CO2-III, at p = 4 GPa by rVV10 -> mean atomic volume 11 Å3/atom; vs measured: CO2 (Pa-3) at ambient pressure: volume = 14.82 Å³/atom (150 K, diffraction)